Computed values

MgMnCo2 [P4/mmm] by GGA-PBEsol (remark: without LO-TO splitting) -> highest optical phonon frequency at Γ 307 cm⁻¹
ordered In0.75Ga0.25As [P-4m2, #115], biaxial ε∥ = +1.5%, (110) plane by r²SCAN -> E_strained − E_unstrained 3.179 meV per atom, direction-averaged in-plane stress σip (positive for tension) 1.171 GPa
Rb2SrCd2S4 [C2/m, #12], biaxial ε∥ = +1%, (001) plane by r²SCAN -> unit-cell parameter a 16.40 Å, b 4.309 Å, lattice constant c 7.968 Å, calculated density 3.838 g/cm3, average nearest-neighbor distance 2.785 Å, shortest Rb nearest-neighbour distance 3.488 Å
CsBaCO3F [P-6m2, #187] by SevenNet-l3i5 (machine-learned potential) -> cell volume per atom 20.7 Å^3/atom
Ga2AlB3N2P4 [Cm, #8], biaxial ε∥ = -0.75%, (001) plane by HSE (remark: without LO-TO splitting) -> highest optical phonon frequency at Γ 953 cm⁻¹
Li2BaSrP2 [Imm2] by HSE06@PBE -> calculated Eg 1.84 eV
B2 CoGa [Pm-3m, #221], under 6 GPa pressure by r²SCAN -> single-crystal elastic constant C44 140.6 GPa, ν (Hill average) 0.322, longitudinal wave velocity of the polycrystalline aggregate 6.076 km/s, polycrystalline shear wave velocity 3.111 km/s, Debye temperature derived from elastic moduli 463.9 K
Mg3BN3 [P4/mmm], -1.5% biaxial strain in the (001) plane by vdW-DF-cx -> cell volume per atom 10.5 Å^3/atom [experiment: unstrained Mg3BN3 (P63/mmc): volume = 12.46 Å³/atom (diffraction)]